compound & space group & system & functional & remark & result & measured \\
\hline
orthorhombic barium titanate & C222$_1$ & - & MS-B86bl & doubtful: it includes the strain energy of another functional's geometry & ΔH$_f$ -3.04 eV per atom & BaTiO3 (P4mm): formation enthalpy = -1660 kJ/mol, or -3.441 eV/atom (298 K, Barin's thermochemical tables) \\
Sr2PdAuIn4 & Amm2 & - & r2SCAN+SOC & - & density of states within about 0.2 eV of the Fermi energy 0.383 states/eV per atom & - \\
(010)-oriented orthorhombic ordered Ga$_{0.5}$Al$_{0.5}$As$_{0.5}$Sb$_{0.5}$ surface & Pmm2 & 10.5 Å thick film & r2SCAN & - & surface energy per unit area 0.66 J/m2 & - \\
trigonal ordered Hf$_{0.5}$Zr$_{0.5}$S$_{1.25}$Se$_{0.75}$ & P3m1 & substitutional arsenic impurity at the sulfur site (As$_\text{S}$) (site 5 of 5), on 1 of 15 sublattice sites & r2SCAN+D3(BJ) & - & ΔE$_{sub}$ 3.06 eV & - \\
LiMgCdScTe4 & C2 & - & PBEsol & - & formation energy referenced to the I$\bar{4}$2m phases of LiCd$_2$ScTe$_4$ and LiMg$_2$ScTe$_4$ 0.656 meV atom⁻¹ & - \\
W3B2 & P4/mbm & C substituting for B, 1 in 12 & r2SCAN+SOC & doubtful: it includes the strain energy of another functional's geometry & ΔE$_{sub}$ 2.38 eV & - \\
rhombohedral CuCo$_3$Ni$_2$S$_8$ & R3m & neutral copper-on-cobalt antisite (Cu$_\text{Co}$), 28-atom host supercell & HSE06 & - & density of states within about 0.4 eV of the Fermi energy 0.275 states/eV per atom & - \\
trigonal ordered W$_{0.5}$Mo$_{0.5}$S$_{0.25}$Te$_{1.75}$ & P3m1 & substitutional tin impurity at the tungsten site (Sn$_\text{W}$) (next to 6 Te), on 1 of 6 sublattice sites & optPBE-vdW & doubtful: it includes the strain energy of another functional's geometry & ΔE$_{sub}$ 2.70 eV & - \\
Ca2YGa6 & P6/mmm & (10-10) surface, 12.7 Å film & WC & doubtful: it includes the strain energy of another functional's geometry & surface energy per unit area 1.00 J/m2 & - \\
tetragonal TiVC & I$\bar{4}$m2 & - & rMS-RPBEl & doubtful: it includes the strain energy of another functional's geometry & ΔH$_f$ -0.52 eV per atom & - \\
(001)-oriented tetragonal Pd$_4$P surface & I4$_1$/a & 8.3 Å thick film & mBEEF & - & vacuum work function 4.54 eV & - \\
(100)-oriented triclinic HgTl$_4$S$_2$ surface & P$\bar{1}$ & 11.6 Å thick film & r2SCAN & - & ionization potential 4.55 eV & - \\
hexagonal Ag$_6$InSn & P$\bar{6}$m2 & substitutional antimony impurity at the tin site (Sb$_\text{Sn}$), on 1 of 6 sublattice sites & HSE06 & - & ΔE$_{sub}$ 0.13 eV & - \\
CaSc4Zn5 & P4/mmm & (101) surface, 9.9 Å film & HISS & - & density of states within about 0.2 eV of the Fermi energy 0.557 states/eV per atom & - \\
(0001)-oriented hexagonal Ni$_3$Fe surface & P6$_3$/mmc & 6.0 Å thick film & PBEsol & - & surface energy per unit area 2.38 J/m2 & - \\
(11$\bar{2}$0)-oriented trigonal MgPbSnSe$_3$ surface & P3m1 & 8.3 Å thick film & PBEsol & - & ionization potential 4.77 eV & - \\
Mg4Rh5Zn & P4/mmm & (110) surface, 4.3 Å film & r2SCAN & - & surface energy per unit area 1.67 J/m2 & - \\
D019 WIr$_3$ & - & substitutional rhodium impurity at the iridium site (Rh$_\text{Ir}$), on 1 of 18 sublattice sites & optPBE-vdW & - & density of states within about 0.4 eV of the Fermi energy 0.629 states/eV per atom & - \\
monoclinic ordered GaAs$_{0.6}$Sb$_{0.4}$ & Cm & neutral vacant antimony site (Va$_\text{Sb}$), 30-atom host supercell & r2SCAN & doubtful: the moment doesn't fit the electron count, so bands are partly filled on this k-mesh & total spin moment per cell 0.889 Bohr magnetons; maximum site-projected spin moment 0.180 Bohr magnetons & - \\
Sc6N5 & C2/m & neutral N vacancy (site 2 of 3), 33-atom cell & r2SCAN & - & density of states within about 0.4 eV of the Fermi energy 0.262 states/eV per atom & - \\
tetragonal ordered Cd$_{0.5}$Hg$_{0.5}$Se & I$\bar{4}$2d & substitutional bismuth impurity at the selenium site (Bi$_\text{Se}$), on 1 of 16 sublattice sites & GAM & - & ΔE$_{sub}$ 1.66 eV & - \\
RuFeTe4 & P2/m & I substituting for Te (3-fold site), 1 in 16 & r2SCAN & - & cell length a 5.356 Å; b-axis length 3.963 Å; lattice parameter c 6.353 Å; mean dopant–neighbour distance over the 3 closest atoms 2.639 Å; relative change in volume per atom 1.248 % & - \\
(001)-oriented monoclinic KTcO$_3$ surface & P2$_1$/m & 19.6 Å thick film & HSE06 & - & ionization potential 4.67 eV & - \\
orthorhombic ordered AgZn$_2$Al$_{0.5}$Ga$_{0.5}$O$_4$ & Amm2 & - & PBEsol+D3(BJ) & doubtful: it includes the strain energy of another functional's geometry & formation energy referenced to the I$\bar{4}$2m phases of AgZn$_2$AlO$_4$ and AgZn$_2$GaO$_4$ 1.351 meV atom⁻¹ & - \\